Calculated properties

We ran LDA on SrZr2Pt2 (space group I4/mmm) and found that its density of states N(E) averaged over approximately E_F ± 0.4 eV is 0.595 states/eV per atom. We ran LDA+SOC on a 2D sheet of hexagonal titanium(IV) selenide (TiSe₂) (space group P6₃/mmc) (1 monolayer) and found that its density of states N(E) averaged over approximately E_F ± 0.2 eV is 0.334 states/eV per atom. When orthorhombic NiCo₂AgF₈(010) (space group Cmmm) (10.2 Å thick) is calculated with r2SCAN+rVV10 (remark: not the ground state), the net magnetization is 0.75 Bohr magnetons per atom. When monoclinic ordered ZnSe₀.₃₇₅Te₀.₆₂₅ (space group Cm) is calculated with LDA (remark: doubtful: it includes the strain energy of another functional's geometry), the formation energy from the elements is -0.48 eV per atom. When monoclinic ZrIn₂Cl₆(001) (space group C2/m) (17.2 Å thick) is calculated with r²SCAN, the electron affinity (EA) is 4.15 eV. We ran LAK on a neutral Pb interstitial in Pb6Sn2Se3Te5 (space group Amm2) (32-atom cell, from the pure elements) (remark: doubtful: it includes the strain energy of another functional's geometry) and found that its formation enthalpy is 3.27 eV. When a substitutional indium impurity at the magnesium site (site 3 of 4) in tetragonal NiMg₇O₈ (space group P4/mmm) (1 of 28 replaced) is calculated with r2SCAN+rVV10, the net spin magnetisation per cell is 7 μ_B and the largest atomic spin magnetic moment is 1.501 μ_B. When tetragonal CuPdTiHf(110) (space group P4mm) (4.5 Å thick) is calculated with MGGAC, the workfunction is 4.18 eV. When rhombohedral SnAgCl₃(0001) (space group R3̄) (12.0 Å thick) is calculated with HSE06, the average nearest-neighbor distance is 2.650 angstrom, the slab thickness d between the centres of the outermost atoms is 9.039 angstrom and the closest atom–atom distance is 2.588 angstrom. We ran PBEsol+D3(BJ) on orthorhombic CdBeSe₂(110) (space group Pmc2₁) (13.5 Å thick) and found that its calculated energy gap is 1.78 eV. We ran PBEsol+DMFT on L21 GaCo₂V(110) (4.0 Å thick) and found that its calculated energy gap is 0.00 eV. When Zn2InMg (space group P-1) is calculated with PET-OMAD-S (machine-learned potential), the V/N is 18.5 Å³/atom. We ran LDA on a (100)-oriented film of potassium trifluoromanganate (KMnF₃) (~9 Å thick) (remark: not the ground state) and found that its largest atomic spin magnetic moment is 4.580 μ_B. We ran PET-OMat-S (machine-learned potential) on triclinic ordered PdGeSe₀.₇₅S₀.₂₅ (space group P1) and found that its V/N is 18.8 Å³/atom. We ran r²SCAN on the (001) surface of AgAl (space group Pmmn) (14.2 Å film) and found that its calculated energy gap is 0.00 eV. When the (110) surface of CaY2Cu (space group P4/mmm) (7.4 Å film) is calculated with r²SCAN, the surface energy γ is 0.82 J/m2. We ran HSE03+SOC on tetragonal PtCoW₂(100) (space group I4/mmm) (5.6 Å thick) (remark: doubtful: it includes the strain energy of another functional's geometry) and found that its surface energy γ is 3.48 J/m2. When monoclinic W₄Nb(110) (space group C2/m) (4.2 Å thick) is calculated with PBEsol+DMFT, the max. long-lived d moment (PM state) is 0.098 μ_B, the maximum instantaneous local moment of a d shell is 1.712 μ_B and the QP mass enhancement is 1.024. When rhombohedral ordered Ba₀.₅Sr₀.₅Te (space group R3m) is calculated with r2SCANh, the calculated maximum bandgap in the neighbourhood of the Fermi energy is 2.630 eV and the calculated energy gap between occupied and unoccupied states is 2.630 eV. When a neutral P-on-In antisite (next to 4 Sb) in In2Ga2PSb3 (space group P3m1) (32-atom cell, from the pure elements) is calculated with PET-OMAD-S+D3(BJ) (machine-learned potential), the formation enthalpy is 1.02 eV. We ran r²SCAN on a substitutional chlorine impurity at the oxygen site (next to 1 W) in tetragonal ordered BaW₀.₅Mo₀.₅O₄ (space group I4̄) (1 of 16 replaced) and found that its net spin magnetisation per cell is 1 μ_B. We ran DD-RSH-CAM on rhombohedral AgScNa₂F₆ (space group R3) and found that its calculated maximum bandgap in the neighbourhood of the Fermi energy is 9.142 eV and its calculated energy gap between occupied and unoccupied states is 9.142 eV. We ran MACE-MPA-0 (machine-learned potential) on monoclinic AuCuNi₂Te₈ (space group C2/m) and found that its V/N is 25.1 Å³/atom. When cubic AlCo₂Mo(110) (space group Fm3̄m) (6.2 Å thick) is calculated with HSE06, the calculated energy gap is 0.00 eV. When triclinic ReW₃SSe₇ (space group P1) is calculated with optB88-vdW (remark: doubtful: the cell's symmetry or starting geometry may have kept it from a lower structure), the density of states N(E) averaged over approximately E_F ± 0.4 eV is 0.212 states/eV per atom. When orthorhombic Pt₃Nb(100) (space group Pmmn) (9.1 Å thick) is calculated with LDA (remark: doubtful: it includes the strain energy of another functional's geometry), the surface energy γ is 2.27 J/m2. Experiment gives undoped MgTi2O5 (Cmcm) a band gap of 3.6 eV (298 K). We ran HISS on a substitutional silicon impurity at the oxygen site (next to 2 Mg and 2 Ti) in karrooite (magnesium dititanate) (1 of 30 replaced) and found that its calculated maximum bandgap in the neighbourhood of the Fermi energy is 2.631 eV, its calculated energy gap between occupied and unoccupied states is 1.891 eV, its net spin magnetisation per cell is 2 μ_B and its largest atomic spin magnetic moment is 0.760 μ_B. We ran LDA on Cu substituting for Ni in PdNiF6 (space group R-3) (1 in 4) and found that its net spin magnetisation per cell is 7 μ_B and its largest atomic spin magnetic moment is 1.563 μ_B. In the lab, FePt (P4/mmm) shows a volume of 13.70 Å³/atom (diffraction). We ran MEAM (force field) on FePt (space group C2/m) and found that its V/N is 13.4 Å³/atom. When Te substituting for Cl (2-fold site) in H4CdCN2OCl2 (space group P-1) (1 in 8) is calculated with N12, the net spin magnetisation per cell is 1 μ_B and the largest atomic spin magnetic moment is 0.337 μ_B. We ran MS-PBEl on a (010)-oriented film of FeReP (~8 Å thick) and found that its workfunction is 4.78 eV. When BaAg2Ga3 (space group P6/mmm) is calculated with r2SCAN-L, the calculated energy gap is 0.00 eV.